First-principles data

| crystal | symmetry | lab value | theory | shear elastic modulus [GPa] | elastic modulus (E) [GPa] |
|---|---|---|---|---|---|
| CaLa2Ta2N6 | I4/mmm | - | r2SCAN | 76 | 195 |
| EuBaF4 | #141 | - | r2SCAN | 29 | 75 |
| Bi4GeO7Te | #26 | - | r2SCAN | 39 | 97 |
| MoOsSr2O6 | #14 | - | r2SCAN+U | 77 | 201 |
| Pt3Rb4S5 | #148 | - | r2SCAN | 7 | 20 |
| Al4Ga2Ag3 | #164 | - | r2SCAN | 41 | 106 |
| PdNi2CaO6 | #65 | - | r2SCAN+U | 76 | 193 |
| Re2WTa | #225 | - | r2SCAN | 161 | 415 |
| In4PbTe3 | #140 | - | r2SCAN+rVV10 | 16 | 42 |
| V5P9 | #8 | - | r2SCAN | 131 | 309 |
| alpha-Mg3Sb2 | - | shear modulus 15.7 GPa (resonant ultrasound spectroscopy), Young's modulus 41 GPa (approximate value) | r2SCAN+rVV10 | 21 | 54 |
| MoAlLuO6 | #33 | - | r2SCAN+U | 109 | 275 |